r2SCAN gives tetragonal LaZnAl2Si (I4mm) an electron-phonon interaction constant λel-ph of 0.54, a proportion of the total e-ph coupling strength λ carried by the three lowest-lying branches of 32 %, a Tc of 1.9 K, a superconducting critical temperature Tc (anisotropic calculation) of 2.0 K, a superconducting transition temperature from the McMillan formula of 2.2 K and a Tc (Allen-Dynes) of 2.2 K.

r2SCAN predicts that cubic ZrPtGe (F-43m) has a √⟨u²⟩ per Cartesian component for Zr at 298 K of 0.062 Å, a √⟨u²⟩ per Cartesian component for Pt at 298 K of 0.065 Å and a √⟨u²⟩ per Cartesian component for Ge at 298 K of 0.070 Å.

HSE06 gives orthorhombic SnSO4 (Pnma) an electronic contribution to the dielectric constant of 3.29, a real part of the refractive index of 1.81, a linear birefringence of 0.065, a reflectivity below the band gap of 0.084 and an αel of 8.56 Å³ per formula unit.

r2SCAN+rVV10 predicts that tetragonal SrZnCl4 (I4_1/a) (at a temperature of 300 K) has a phonon thermal conductivity along the a axis of 1.6 W/mK, a LTC along the b-axis of 1.6 W/mK and a LTC along the c-axis of 1.3 W/mK.

r2SCAN predicts that calciotantite (CaTa4O11) has an orientation-averaged linear CTE (100 K) of 1.9 10⁻⁶/K, an orientation-averaged linear CTE (200 K) of 3.4 10⁻⁶/K, an orientation-averaged linear CTE (300 K) of 4.4 10⁻⁶/K, an orientation-averaged linear CTE (400 K) of 5.0 10⁻⁶/K, an orientation-averaged linear CTE (500 K) of 5.3 10⁻⁶/K and an orientation-averaged linear CTE (700 K) of 5.7 10⁻⁶/K.

r2SCAN gives orthorhombic AgInS2 a maximum polar-mode LO frequency ωLO of 344 cm^-1.

r2SCAN predicts that monoclinic KMoSbO5 (P2_1/c) has a square root of the a-axis mean-square displacement of Sb at 298 K of 0.105 Å, a square root of the b-axis mean-square displacement of Sb at 298 K of 0.111 Å, a 298 K rms displacement ⟨u_c²⟩^(1/2) of antimony atoms of 0.101 Å, a square root of the a-axis mean-square displacement of O at 298 K of 0.144 Å, a square root of the b-axis mean-square displacement of O at 298 K of 0.147 Å and a 298 K rms displacement ⟨u_c²⟩^(1/2) of oxygen atoms of 0.153 Å.

r2SCAN+rVV10 gives hexagonal Dy5Sb3 (P6_3/mcm) a volume of 26.8 Å³/atom.

r2SCAN+rVV10 predicts that monoclinic InSe (C2/m) (at 600 K) has a phononic part of the thermal conductivity of 2.4 W/mK, a monoisotopic lattice thermal conductivity of 2.4 W/mK, a lattice thermal conductivity κL for 100 nm grains of 1.8 W/mK, a lattice thermal diffusivity αL of 1.5 mm²/s, a constant-volume heat capacity of 1.54 MJ/(m³ K) and a heat-capacity-weighted anharmonic linewidth (% of frequency) of 3.6.

Experiment gives GaN (P63mc) a C11 of 374 GPa (wurtzite), a C12 of 145 GPa (wurtzite), a C13 of 106 GPa (single crystal, 300 K), a C33 of 398 GPa (single crystal, 300 K) and a C44 of 101 GPa (wurtzite). r2SCAN predicts that wurtzite GaN has a single-crystal elastic constant C11 of 364 GPa, a single-crystal elastic constant C12 of 133 GPa, a single-crystal elastic constant C13 of 95.5 GPa, a single-crystal elastic constant C33 of 401 GPa and a single-crystal elastic constant C44 of 98.0 GPa.

r2SCAN+rVV10 gives rhombohedral PtSn3S8 (R-3m) (at a temperature of 600 K) a phonon thermal conductivity along the a axis of 9.2 W/mK, a LTC along the b-axis of 9.2 W/mK and a LTC along the c-axis of 1.1 W/mK.

HSE06 + spin-orbit coupling gives Ba4AsPO (Cmcm) a σ/τ at zero doping and T = 600 K of 3.3e-05 ×10¹⁸ per Ω m s and a σ/τ at zero doping and T = 900 K of 0.0032 ×10¹⁸ per Ω m s.

r2SCAN+rVV10 gives CsGeI3 (R3m) (remark: has imaginary modes) a softest phonon mode frequency (negative if unstable) of -8 cm^-1, a highest phonon frequency ω_max of 171 cm^-1 and a highest Γ-point LO phonon wavenumber of 169 cm^-1.

r2SCAN gives NaGe2N3 (Cmc21) a Kurtz–Perry effective second-harmonic generation coefficient dKP of 3.68 pm/V, a largest second-harmonic generation d coefficient for all-parallel polarisations of 4.92 pm/V and a Miller's ratio of 0.075 pm/V.

r2SCAN gives monoclinic LiYb2Cl5 (C2/c) a square root of the a-axis mean-square displacement of Cl at 298 K of 0.123 Å, a square root of the b-axis mean-square displacement of Cl at 298 K of 0.126 Å and a 298 K rms displacement ⟨u_c²⟩^(1/2) of chlorine atoms of 0.119 Å.

r2SCAN+rVV10 predicts that orthorhombic BaCaMgAs2 (Cmc2_1) (at a temperature of 600 K) has a cutoff frequency for 50% of the phonon heat transport of 44 cm^-1 and a cutoff frequency for 90% of the phonon heat transport of 130 cm^-1.